DFT results

CsC4O3N2H4Br (P2_1/c, No. 14); HSE; computed VBM–CBM gap 4.4 eV
CdMgSi2As4 (I-4, No. 82); HSEsol; computed VBM–CBM gap 1.8 eV
VTl3Se2S2 (Fmm2, No. 42); r2SCAN+rVV10; computed VBM–CBM gap 1.5 eV
orthorhombic Ca2Ge; G0W0 with spin-orbit coupling; computed VBM–CBM gap 0.9 eV
double perovskite BiLaSr2O6; an optimally tuned hybrid with spin-orbit coupling; computed VBM–CBM gap 4.1 eV
CdBa2As2 (Cmc2_1, No. 36); an optimally tuned hybrid with spin-orbit coupling; computed VBM–CBM gap 1.1 eV
In15BTe8S16 (Cm, No. 8); HSEsol; computed VBM–CBM gap 2.4 eV
InS (P63/mmc); HSE; computed VBM–CBM gap 1.7 eV [observed: InS (orthorhombic, Pnnm): band gap = 2.11 eV (single crystal, 10 K, optical absorption)]
Ag2ZnGeSe4 (I-4); HSE; computed VBM–CBM gap 1.3 eV
Rh7InBa8F40 (P-1, No. 2); HSE; computed VBM–CBM gap 2.6 eV
InBiSeS2 (P2_1/m, No. 11); HSE; computed VBM–CBM gap 1.8 eV
SrSc4Si5O17 (P21/m); HSE; computed VBM–CBM gap 6.5 eV
PdMg4Y (Pmma, No. 51); r²SCAN; computed VBM–CBM gap 0.0 eV
Sc5S7 (C2/m); GGA-PBEsol; computed VBM–CBM gap 0.0 eV
AlHg2CuTe4 (I-4, No. 82); HSE; computed VBM–CBM gap 1.0 eV
Cu5Ge2Se7 (C2); r²SCAN; computed VBM–CBM gap 0.0 eV
Cd15BiSe16 (Im-3m, No. 229); B3LYP; computed VBM–CBM gap 0.0 eV
Co7CaB16O32 (C2, No. 5); r2SCAN+U; computed VBM–CBM gap 3.1 eV
wurtzite MgTe (P63mc); an optimally tuned hybrid with spin-orbit coupling; computed VBM–CBM gap 4.0 eV [observed: band gap = 3.49 eV (β, wurtzite, direct)]
K3SbO4 (P2/c, No. 13); HSE; computed VBM–CBM gap 3.7 eV
Pr2C2I (C2/c); r2SCAN+rVV10 (remark: 4f levels left out); computed VBM–CBM gap 0.0 eV
WNiO4 (Cmmm, No. 65); r²SCAN; computed VBM–CBM gap 0.6 eV [observed: WNiO4 (P2/c): optical gap = 3.0 eV (from a Tauc plot that assumes an indirect gap, at room temperature, by optical absorption, on a platelet of compacted powder)]
Al7GaTe16O44 (P1, No. 1); r2SCANh; computed VBM–CBM gap 4.0 eV
CaCs4I6 (R-3c, No. 167); HSE; computed VBM–CBM gap 4.9 eV
RaAg2GeS4 (I-42m); HSE; computed VBM–CBM gap 1.7 eV
Be5Te3Se2 (C2, No. 5); HSE; computed VBM–CBM gap 2.9 eV
Ga2PbI6 (R3, No. 146); HSE; computed VBM–CBM gap 2.9 eV
Ag2HgGeSeS3 (Pc); HSE; computed VBM–CBM gap 1.4 eV
CuBi2KS4 (Cmc2_1, No. 36); HSE; computed VBM–CBM gap 1.5 eV
ruarsite (RuAsS) (P2_1/c, No. 14); HSE; computed VBM–CBM gap 1.6 eV [observed: optical gap = 1.2 eV (arsenopyrite type, 298 K, approximate, diffuse reflectance)]
PdH6C4O4 (P2_1/m, No. 11); r2SCAN+rVV10; computed VBM–CBM gap 0.9 eV
AlCdCuS3 (C222, No. 21); HSE; computed VBM–CBM gap 2.3 eV